Compound & Space group & Case & Functional & Remark & Result & measured \\
\hline
Ba1 Cu1 Sb1 Te3 & P2$_1$/m & - & HSE06 & - & volume 32.8 Å^3/atom & - \\
Ag2 Cd1 Sn1 Te4 & I$\bar{4}$2m & +2% uniaxial deformation along [001] & PBEsol & - & energy difference ΔE with respect to the unstrained lattice 0.922 meV atom⁻¹; uniaxial normal stress (compression negative) 0.475 GPa & - \\
Br6 Li2 Pt1 & Fm$\bar{3}$m & - & r2SCAN & - & volume 28.9 Å^3/atom & - \\
In1 Pd3 & Pm$\bar{3}$m & -0.8% uniaxial deformation along [111] & r2SCAN & - & near-Fermi-level density of states (DOS, window half-width ≈ 0.2 eV) 0.753 states/eV per atom; mean Fermi speed 3.709 10⁵ m/s; energy difference ΔE with respect to the unstrained lattice 0.562 meV atom⁻¹; uniaxial normal stress (compression negative) -1.420 GPa & - \\
Bi2 Mn1 O9 Pb3 & P$\bar{3}$m1 & - & r2SCAN & - & formation energy from the elements -1.21 eV/atom & - \\
C14 TiCr$_2$ & - & - & HISS & - & near-Fermi-level density of states (DOS, window half-width ≈ 0.4 eV) 0.409 states/eV per atom & - \\
Mg2 Pd3 Pt9 Sc2 & Fmm2 & - & PET-OMAD-S (machine-learned potential) & - & formation energy from the elements -0.79 eV/atom & - \\
C1 Hf1 Nb1 S1 & P$\bar{3}$m1 & - & rev-vdW-DF2 & - & near-Fermi-level density of states (DOS, window half-width ≈ 0.4 eV) 0.335 states/eV per atom & - \\
Co1 Ta1 & Pm$\bar{3}$m & - & r2SCAN+SOC & not the ground state & near-Fermi-level density of states (DOS, window half-width ≈ 0.2 eV) 0.301 states/eV per atom; largest on-site spin moment 1.670 μB; maximum on-site orbital magnetic moment (absolute value) 0.096 μB & - \\
Be2 Cd1 Se4 Zn1 & I$\bar{4}$2m & - & PET-OMat-S (machine-learned potential) & - & minimum optical phonon frequency ω$_{min}$ at the Γ point (imaginary modes negative) 76.52 1/cm & - \\
Ga2 In1 & I4/mmm & (001)-plane biaxial strain: +2% & r2SCAN & doubtful: the k-mesh, or the interpolation on it, may be too coarse & volume 21.3 Å^3/atom & - \\
kesterite CdCu$_2$GeSe$_4$ & - & - & N12-SX & - & calculated E$_{gap}$ 0.99 eV & CdCu2GeSe4 (α, stannite type, I-42m): band gap 1.2 eV \\
H7 Na3 Si1 & P4/mbm & - & PBEsol & - & average electron effective mass 0.50 m0 & - \\
O3-NaCoO$_2$ & - & +1% uniaxial deformation along [1$\bar{1}$00] & PBEsol & without LO-TO splitting & highest phonon wavenumber at q = 0 (without LO–TO splitting) 573 1/cm & unstrained NaCoO2 (R-3m): highest zone-centre phonon 586 cm⁻¹ (powder, Raman scattering) \\
Ag1 B2 Ba2 S6 & C2/m & - & MACE-MPA-0 (machine-learned potential) & - & formation energy from the elements -1.01 eV/atom & - \\
Zr2SOH2Br2 & Pm & - & optB88-vdW & doubtful: it includes the strain energy of another functional's geometry & formation energy from the elements -1.76 eV/atom & - \\